* trigonal IrSe₂ (P3̄m1), +2.4% biaxial strain in the (0001) plane: SCAN density of states at the Fermi level 0.613 states/eV per atom, mean Fermi velocity 4.196 10⁵ m/s
* orthorhombic AlIn₂P₂Sb (Imm2): DFT (r2SCAN) density 4.557 g/cm³, mean distance to the nearest neighbour 2.536 Å, lattice constant a 4.202 Å, lattice constant b 4.250 Å, lattice constant c 17.97 Å, mean distance from the P site to its 4 nearest neighbours 2.540 Å
* orthorhombic Al₃B₃N₅P (Amm2): DFT (LDA) volume 11.7 Å³ per atom
* AgCu7O4 (R-3m): DFT (PBEsol) theoretical smallest direct gap 0.400 eV
* In2AlGaAs3Sb (Amm2), Amm2 order with 100% unlike pairs: HSE03 (remark: doubtful: it includes the strain energy of another functional's geometry) energy relative to the Pmm2 order 8.730 meV/atom
* hexagonal Ti (P6/mmm): DFT (LDA) density of states within about 0.2 eV of the Fermi level 0.970 states/eV per atom, mean Fermi velocity 2.466 10⁵ m/s
* orthorhombic V₂Nb₂CN₃ (Imm2), -3% uniaxial strain along [001]: DFT (PBE) density of states within about 0.2 eV of the Fermi level 0.473 states/eV per atom
* tetragonal LaLiSb₂ (P4/nmm), -2.25% biaxial strain in the (001) plane, other dimensions held: DFT (PBE) (remark: doubtful) density of states within about 0.2 eV of the Fermi level 0.167 states/eV per atom
* orthorhombic Mo₃NbS₈ (Imm2), -0.5% biaxial strain in the (001) plane: PBE+D3(BJ) energy relative to the unstrained cell 0.558 meV/atom, mean in-plane stress, positive in tension -0.760 GPa
* quartz (SiO₂) (P3₁21): DFT (PBEsol) volume 12.9 Å³ per atom; vs lab value: volume = 12.55 Å³/atom (diffraction)
* monoclinic SnSiGe (Cm), -0.8% biaxial strain in the (100) plane: GFN1-xTB (tight binding) lowest optical phonon at the zone centre (negative if imaginary) 41.46 cm⁻¹
* CdTe: WC (remark: without LO-TO splitting) highest zone-center phonon 142 cm⁻¹; vs lab value: highest zone-centre phonon = 141 cm⁻¹ (Raman scattering)
* wurtzite SiGe (P6₃mc): MACE-MPA-0 (machine-learned potential) shear modulus (Hill average) 46.43 GPa, Young's modulus (Hill average) 116.0 GPa, energy relative to the P-3m1 structure 3.15 meV/atom, Poisson's ratio (Hill average) 0.249, Vickers hardness (empirical estimate) 7.012 GPa, longitudinal speed of sound in a polycrystal 6.032 km/s
* tetragonal Ti₂PbSrS₆ (P4/mmm): DFT (LDA) density of states within about 0.2 eV of the Fermi level 0.303 states/eV per atom
* hexagonal CdNiHf (P6̄2m): DFT (PBE) lattice constant a 7.276 Å, lattice constant c 3.399 Å
* tetragonal PdPtFe₂ (P4/mmm): EAM (force field) lowest optical phonon at the zone centre (negative if imaginary) 113.8 cm⁻¹
* rhombohedral AlGaInScO₆ (R3): GW (G0W0@PBE) theoretical band gap 4.79 eV
* orthorhombic SnGeSe₂ (Pmc2₁): rVV10 shear modulus (Hill average) 15.30 GPa, Young's modulus (Hill average) 38.98 GPa, Poisson's ratio (Hill average) 0.274
* monoclinic Zr₃GeSn₂ (Cm): LAK density of states within about 0.2 eV of the Fermi level 0.398 states/eV per atom
* B1 NbC, -3% biaxial strain in the (111) plane: MEAM (force field) volume 11.4 Å³ per atom; vs lab value: unstrained NbC (Fm-3m): volume = 11.16 Å³/atom (diffraction)
* cubic HgTe (F4̄3m): PBE+D4 (remark: without LO-TO splitting) highest zone-center phonon 108 cm⁻¹; vs lab value: HgTe (zinc blende, F-43m): highest zone-centre phonon = 116 cm⁻¹ (film, 1.5 K, resonant Raman scattering)
* rhombohedral In₂PSb (R3m): PW91 density of states within about 0.2 eV of the Fermi level 0.061 states/eV per atom
* Zn5S3SeTe (R3m), -2.4% biaxial strain in the (0001) plane: DFT (LDA) (remark: doubtful: the gap is so narrow that the bands may be crossed or inverted) theoretical band gap 0.05 eV
* tetragonal GaInCu₂Se₄ (I4̄): PET-MAD-S 1.6 (machine-learned potential) volume 23.2 Å³ per atom
* orthorhombic Al₄MoTi (Amm2), -2% biaxial strain in the (010) plane: PET-OMat-S (machine-learned potential) volume 15.3 Å³ per atom
* rhombohedral GaAgNi₈Zr₂ (R3m), -1% biaxial strain in the (0001) plane: DFT (PBE) volume 13.1 Å³ per atom
* hexagonal GeC (P6₃/mmc): MACE-MPA-0+D3(BJ) (machine-learned potential) (remark: without LO-TO splitting) highest zone-center phonon 737 cm⁻¹
* trigonal Nb₂S₃Se (P3m1), +1% biaxial strain in the (0001) plane: PBE+D3(BJ) volume 19.6 Å³ per atom
* tetragonal RuTiSr₂O₆ (I4/m): MACE-MPA-0 (machine-learned potential) volume 12.5 Å³ per atom
* Sn₂TiSe₆, 2D sheet, -3% uniaxial strain along a shortest lattice vector: PET-OMat-S+D3(BJ) (machine-learned potential) energy relative to the unstrained cell 6.524 meV/atom, uniaxial stress, positive in tension -1.778 N/m
* Cu2GaAlO4 (P2/m), at 7.5 GPa: DFT (PBE) (remark: doubtful) hole mass (harmonic mean over directions) 1.034 m_e
* tetragonal ZnLiPSe₄ (I4̄), on the lattice of LiZnPS4: BLYP hole mass (harmonic mean over directions) 0.544 m_e